First-principles data

compound & space group & case & experiment & theory & remark & result \\
\hline
Gd3C & Immm & - & - & DFT (PBEsol) & - & formation enthalpy -0.16 eV atom⁻¹ \\
AsAuSn & P3m1, No. 156 & - & - & HSE12s & - & density of electronic states g(E) within roughly 0.2 eV on either side of the Fermi level 0.423 states/eV per atom; average vF 9.922 10⁵ m/s \\
In2O3 & P6_3/mmc, No. 194 & - & In2O3 (R-3c): volume = 12.61 Å³/atom (diffraction) & hybrid DFT (HSE06) & - & average volume per atom 13.3 Å^3/atom \\
CuPd2Sn2 & P-3m1, No. 164 & fixed Pd2AgSn2 cell & - & r2SCAN+SOC & - & calculated bandgap energy 0.00 eV \\
ScPd4AlGa2 & P4/mmm & - & - & MACE-MPA-0 (machine-learned potential) & doubtful: it relaxed to a cell whose proportions differ from the given one's by over 8% & C44 50.14 GPa; νH 0.383; longitudinal wave velocity of the polycrystalline aggregate 4.496 km s⁻¹; transverse wave speed cT in a polycrystalline solid 1.957 km s⁻¹; Debye temperature from elastic constants 264.0 K \\
BaMgAg & I4/mmm & - & - & HSEsol & - & density of electronic states g(E) within roughly 0.2 eV on either side of the Fermi level 0.581 states/eV per atom \\
BMg3N3 & P4/mmm, No. 123 & Pmmm initial structure & - & DD-RSH-CAM & - & calculated direct band gap 2.107 eV \\
γ-InSe & R3m, No. 160 & [1-100], [0001] shear strain component = +1.5% & unstrained InSe (rhombohedral, R3m): band gap = 1.32 eV (indirect) & HSE06+D3 & - & calculated bandgap energy 1.22 eV \\
Al6Ga3Hf2Zr & Fmmm, No. 69 & (001) in-plane biaxial strain of +1.6%, no out-of-plane cell relaxation & - & DFT (PBEsol) & without LO-TO splitting & top zone-centre optical mode 313 1/cm \\
KS2Sb & C2/c, No. 15 & uniaxial [010] strain of -1.5% & - & DFT (r2SCAN) & - & d_max from S to its first coordination shell 2.773 Å; average Poisson strain 0.339 % \\
KNbO3 & Amm2, No. 38 & - & volume = 12.94 Å³/atom (diffraction) & r2SCAN+D3(BJ)-ATM & - & average volume per atom 12.9 Å^3/atom \\
O2SeY2 & P-3m1, No. 164 & biaxially strained by +2.4% in the (0001) plane & - & DFT (PBEsol) & - & energy difference ΔE with respect to the unstrained lattice 12.66 meV/atom; average in-plane stress (tensile positive) 4.902 GPa \\
AgBiLiNa & F-43m, No. 216 & - & - & PET-MAD-S 1.6 (machine-learned potential) & - & formation enthalpy -0.36 eV atom⁻¹ \\
NiAg2SnTe4 & I-42m & - & - & hybrid DFT (HSE06) & doubtful: it includes the strain energy of another functional's geometry & formation enthalpy -0.12 eV atom⁻¹ \\
AgPdSr2 & P4/mmm, No. 123 & - & - & DFT (PBEsol) & - & lowest optical-branch frequency at the BZ center (negative for an imaginary mode) 61.90 1/cm; phonon-limited in-plane resistivity ρab at 300 K 14.32 μΩ cm; phonon contribution to the c-axis resistivity at 300 K 15.72 μΩ cm; λep 0.277; electron MFP at 300 K 11.82 nm \\
C & Fd-3m & - & highest zone-centre phonon = 1332 cm⁻¹ (diamond, single crystal, Raman) & DFT (LDA) & without LO-TO splitting & top zone-centre optical mode 1323 1/cm \\
BiCa3In6Sb2 & C2/m, No. 12 & - & - & hybrid DFT (HSE06) & - & formation enthalpy -0.44 eV atom⁻¹ \\
AlRuZr & P-62m, No. 189 & - & - & DFT (PBEsol) & - & average volume per atom 16.7 Å^3/atom \\
Hf2N3Ti & Immm, No. 71 & - & - & hybrid DFT (HSE06) & - & formation enthalpy -1.76 eV atom⁻¹ \\
C4Hf3V & I4/mmm, No. 139 & - & - & PBEsol+DMFT & - & largest persistent d-electron local moment in the paramagnet 0.220 μ_B; largest instantaneous d-shell moment m_inst 1.754 μ_B; ratio of the quasiparticle effective mass to the band mass 1.139 \\
As2BaCrNi & I-4m2, No. 119 & biaxially strained by +3.6% in the (100) plane & - & PET-OMat-S (machine-learned potential) & - & energy difference ΔE with respect to the unstrained lattice 18.67 meV/atom; average in-plane stress (tensile positive) 3.676 GPa \\
MgCd2ZnO4 & R3m & - & - & DFT (r2SCAN) & - & lowest optical-branch frequency at the BZ center (negative for an imaginary mode) 28.58 1/cm \\
AlTe & Fmm2, No. 42 & - & - & DFT (LDA) & doubtful: it includes the strain energy of another functional's geometry & formation enthalpy -0.32 eV atom⁻¹ \\
CuNbTi & P4/nmm, No. 129 & - & - & DFT (LDA) & doubtful: it includes the strain energy of another functional's geometry & formation enthalpy -0.08 eV atom⁻¹ \\
B2LuO6Sc & R-3, No. 148 & fixed LuAlB2O6 cell & - & DFT (r2SCAN) & without LO-TO splitting & top zone-centre optical mode 1354 1/cm \\
B2NbW & Pmc2_1, No. 26 & - & - & r2SCAN+SOC & - & formation enthalpy -0.61 eV atom⁻¹ \\
LiAlS2 & R-3m & - & - & PET-MAD-S 1.6 (machine-learned potential) & - & formation enthalpy -1.44 eV atom⁻¹ \\
AlN3Sc2 & I4/mmm, No. 139 & - & - & DFT (r2SCAN) & without LO-TO splitting & top zone-centre optical mode 740 1/cm \\
AlGaLa2O6 & R-3, No. 148 & - & - & DFT (r2SCAN) & - & calculated bandgap energy 4.73 eV \\
RhCd2Zn3 & P4/mmm & - & - & r2SCAN+SOC & - & average volume per atom 16.2 Å^3/atom \\
RbZn5 & P6/mmm, No. 191 & - & - & DFT (PBEsol) & - & formation enthalpy 0.11 eV atom⁻¹ \\
Au2AgZn & R-3m & - & - & BEEF-vdW & - & average volume per atom 17.9 Å^3/atom \\